MACE-MPA-0 (machine-learned potential) run on PbSnSeS (C2/m, No. 12) finished: volume per atom = 27.6 A^3/atom
r²SCAN run on γ-Si3N4 (Fd-3m), +2% biaxial strain in the (111) plane finished: volume per atom = 8.5 A^3/atom; vs experiment: unstrained Si3N4 (P63/m): volume = 10.39 Å³/atom (200 K, diffraction)
HISS run on Ca3Cu2Zn2P4 (P-3m1, No. 164) finished: volume per atom = 18.8 A^3/atom; vs experiment: volume = 18.71 Å³/atom (diffraction)
rVV10 run on PtGaF6 (C2/m, No. 12) finished: volume per atom = 13.3 A^3/atom
GGA-PBEsol run on Ba2MgCdPt4In2 (C222) finished: volume per atom = 23.1 A^3/atom
r²SCAN run on Ag2Ga2S3Te (C2), +0.75% biaxial strain in the (010) plane finished: volume per atom = 23.7 A^3/atom
HSE06+D3 run on HfSnSSe3 (P3m1, No. 156), at 1 GPa finished: volume per atom = 24.2 A^3/atom
r²SCAN run on Be8Se7O (P3m1, No. 156) finished: volume per atom = 15.7 A^3/atom
r²SCAN run on Si6GeC5 (P31m, No. 157) finished: volume per atom = 11.8 A^3/atom
LDA run on α-lead monoxide (P4/nmm, No. 129) finished: volume per atom = 19.0 A^3/atom; vs experiment: volume = 19.65 Å³/atom (30 K, diffraction)
GFN1-xTB (tight binding) run on CV2 (P-3m1), +1% uniaxial strain along [0001] finished: volume per atom = 10.8 A^3/atom; vs experiment: unstrained CV2 (Pbcn): volume = 10.99 Å³/atom (diffraction)
rev-vdW-DF2 run on HfSnS2Se2 (P-3m1, No. 164), (0001) in-plane biaxial strain of -1.5% finished: volume per atom = 23.4 A^3/atom